[HSE06] GaIn3Se3S, neutral Se vacancy (site 3 of 3) in a sheet, 32-atom cell: height between the outermost atoms = 5.345 Å, mean outward shift of the defect site's first shell of neighbours = -0.282 Å, largest shift of a host atom = 0.366 Å
[HISS] Ga4PtIr3 in P4/mmm, tetragonal, (110) surface, 6.2 Å film: density of states within about 0.2 eV of the Fermi level = 0.503 states/eV per atom
[r²SCAN] HfSc5Rh4In6 in Amm2: mean distance from Sc to its 12 nearest neighbours = 3.041 Å
[HSE06] Ba5P4 in Cmce, orthorhombic, P-site Te (next to 1 P), 1 in 16: calculated widest gap near the Fermi level = 1.520 eV, calculated gap between filled and empty levels = 0.000 eV
[PBEsol] ZrYP2 in R-3m, rhombohedral: bulk modulus = 118 GPa
[r2SCAN+D3(BJ)-ATM] Zn3HgCd2S6 in P3m1, trigonal, S-site Sb (next to 1 Hg and 3 Zn), 1 in 18 (remark: doubtful: the moment doesn't fit the electron count, so bands are partly filled on this k-mesh): net spin moment of the cell = 0.556 μB, largest spin moment on one atom = 0.141 μB
[r²SCAN] Al2Co2Ir2MnTi in P-4m2, tetragonal, neutral Co antisite on the Ti site, 32-atom cell: density of states within about 0.4 eV of the Fermi level = 0.259 states/eV per atom, spin polarisation near the Fermi level = 41.82 %, net spin moment of the cell = 25 μB, largest spin moment on one atom = 3.516 μB
[PBEsol] AlRbO2 in I-42d, tetragonal, (110) surface, 11.9 Å film: surface energy = 1.2 J/m2
[r²SCAN] In2Bi3Au3 in Pmmm, orthorhombic: density of states within about 0.4 eV of the Fermi level = 0.430 states/eV per atom
[PBEsol] ordered PbSe0.5Te0.5 in R3m, rhombohedral: formation energy = -0.4 eV/atom
[PBEsol] Si6C5Ge in C222, neutral Si vacancy (4-fold site), 48-atom cell (remark: doubtful: the cell isn't fully relaxed): calculated gap between filled and empty levels = 0.000 eV
[HSE06] Pt3Ti4 in R-3, rhombohedral, neutral H interstitial, 28-atom cell: density of states within about 0.4 eV of the Fermi level = 0.646 states/eV per atom
[r²SCAN] Ba4N2HBr in R-3m, (11-20) surface, 6.0 Å film: surface energy = 0.6 J/m2
[r²SCAN] Ga6Nb10C in P-31m, trigonal: lattice constant a = 7.747 Å, lattice constant c = 5.260 Å
[PBEsol] pyrite-type PdS2: formation energy = -0.3 eV/atom [experiment: PdS2 (Pbca): formation enthalpy -18.7 kcal/mol (298 K)]
[vdW-DF2] CrGaSe3 in Cmc21: volume = 25 Å³/atom [experiment: CrGaSe3 (Pnma): volume 23.41 Å³/atom (diffraction)]
[WC] FeRuTe4 in P2/m, monoclinic, Te-site Bi (3-fold site), 1 in 16 (remark: doubtful: it includes the strain energy of another functional's geometry): substitution energy = 0.7 eV
[PBEsol+SOC] Mg8O2AsS5 in Cc, monoclinic, middle pair: net spin moment of the cell = 1.991 μB, largest spin moment on one atom = 0.321 μB, largest orbital moment on one atom, in size = 0.031 μB
[optB88-vdW] In2ZnBa4 in I4/mmm, tetragonal, In-site Pb, 1 in 8: density of states within about 0.4 eV of the Fermi level = 0.901 states/eV per atom
[r²SCAN] ordered Cd0.8Zn0.2S, (010) slab, about 10 Å thick ({110} on the underlying cubic axes), with Te for the outermost S: electron affinity = 3.8 eV
[HISS] Al3NiPtRu in P4mm, tetragonal, (110) surface, 6.4 Å film (remark: doubtful: it includes the strain energy of another functional's geometry): surface energy = 1.9 J/m2
[PBEsol] Ta3C2 in R-3m, rhombohedral, (11-20) surface, 7.8 Å film: density of states within about 0.2 eV of the Fermi level = 0.633 states/eV per atom
[LDA] AlZnMg6 in P-6m2, hexagonal, neutral Al vacancy, 48-atom cell (remark: doubtful): density of states within about 0.4 eV of the Fermi level = 0.352 states/eV per atom
[r2SCAN+SOC] Ca2PdAu in Fm-3m, (110) surface, 5.0 Å film: surface energy = 0.7 J/m2
[PBEsol] Ti2NbHfC4 in Cm, monoclinic, (010) surface, 6.3 Å film: density of states within about 0.2 eV of the Fermi level = 0.458 states/eV per atom
[r²SCAN] La2PoH4 in R-3m, rhombohedral, Po-site I, 1 in 4: substitution energy = 0.2 eV
[PBEsol] Cu8GaAl2 in P-1, (100) surface, 7.1 Å film (remark: doubtful): density of states within about 0.2 eV of the Fermi level = 0.389 states/eV per atom
[N12] AlZn2CuS4 in I-42m, tetragonal, Al-site Ti, 1 in 5: net spin moment of the cell = 1 μB, largest spin moment on one atom = 0.813 μB
[HSE06] NiNbGe2 in P4/nmm, (101) surface, 10.1 Å film: calculated band gap = 0.0 eV
[HSE06] CdHg2S2Se in Cmc21, (010) surface, 7.3 Å film: calculated smallest direct gap = 1.767 eV
[r2SCAN+D3(BJ)] BaP2O4H4 in Ccce, orthorhombic, neutral H vacancy, 44-atom cell: net spin moment of the cell = 1 μB, largest spin moment on one atom = 0.113 μB
[r²SCAN] Ba3Ca in Fm-3m: density of states within about 0.4 eV of the Fermi level = 1.433 states/eV per atom